First-principles data

SOGGA run on Ni2AuCuSn4 [P-3m1, trigonal], Bi-for-Sn substitution (next to 3 Cu and 3 Ni), sublattice concentration 1/16 finished: density of states within about 0.4 eV of the Fermi level = 0.451 states/eV per atom
DFT-r2SCAN run on D019 WIr3 finished: formation energy = -0.36 eV per atom
HSE12s run on CdHfF6, slab cut parallel to the (001) plane, ≈8 Å thick, F → Cl substitution at the outermost F sites finished: ionization energy = 9.52 eV
DFT-r2SCAN run on TiIrAl2(100) [I-4m2, tetragonal], 5.8 Å thick film finished: work function = 4.31 eV
rVV10 run on Y4Ni2SiGe3 [Cm, monoclinic] (remark: doubtful: it includes the strain energy of another functional's geometry) finished: energy of mixing from Y2NiSi2 and Y2NiGe2 in the C2/m structure = 7.215 meV/atom
DFT-HSE06 run on MgScAu [P-62m, hexagonal], Ag-for-Au substitution (next to 3 Mg and 6 Sc), sublattice concentration 1/9 finished: density of states within about 0.4 eV of the Fermi level = 0.659 states/eV per atom
mBEEF run on Sr2GeNAs(010) [P21/m, monoclinic], 5.9 Å thick film (remark: doubtful: it includes the strain energy of another functional's geometry) finished: surface energy = 0.49 J/m²
DFT (LDA) run on Mg2Sc2Ir4B [I4/mmm, tetragonal] finished: density of states within about 0.4 eV of the Fermi level = 0.283 states/eV per atom
MACE-MPA-0 (machine-learned potential) run on Ti2ZrRh3 [P4/mmm, tetragonal] finished: volume = 16.0 Å³ per atom
MS-PBEl run on MgBiS2Br, slab cut parallel to the (100) plane, roughly 13 angstroms thick, using the ordered phase's crystallographic axes, outermost bismuth atoms replaced by lanthanum finished: ionization energy = 3.63 eV
DFT-r2SCAN run on ScTiCo2 [P4/mmm, tetragonal] (remark: doubtful) finished: density of states within about 0.2 eV of the Fermi level = 0.365 states/eV per atom, mean Fermi velocity = 5.097 10⁵ m/s, spin polarisation near the Fermi level = 62.27 %, largest spin moment on one atom = 1.248 μB
DFT-r2SCAN run on ruthenium diboride (RuB2) [Pmmn, orthorhombic], (110) face, 4.9 Å thick film finished: surface energy = 2.26 J/m²
DFT-HSE06 run on MnFe2PdNi2, (110) film, about 7 Å thick (on the ordered crystal's own axes) finished: density of states within about 0.2 eV of the Fermi level = 0.291 states/eV per atom, spin polarisation near the Fermi level = -31.29 %, largest spin moment on one atom = 4.265 μB
rVV10 run on W2SeTe3 [P2/m], sheet, 1 layer (remark: doubtful) finished: ionization energy = 5.02 eV
DFT-PBEsol run on LaNi4Cu [P-6m2] finished: density of states within about 0.4 eV of the Fermi level = 0.993 states/eV per atom, spin polarisation near the Fermi level = -14.37 %, largest spin moment on one atom = 0.158 μB
DD-RSH-CAM run on chalcopyrite magnesium silicon phosphide, Hf-for-Mg substitution, sublattice concentration 1/10 (remark: doubtful: the moment doesn't fit the electron count, so bands are partly filled on this k-mesh) finished: calculated widest gap near the Fermi level = 1.289 eV, calculated gap between filled and empty levels = 0.000 eV, net spin moment of the cell = 1.75 μB, largest spin moment on one atom = 0.743 μB; vs expt.: undoped MgSiP2 (chalcopyrite, I-42d): band gap 2.34 eV (UV-vis-NIR transmittance)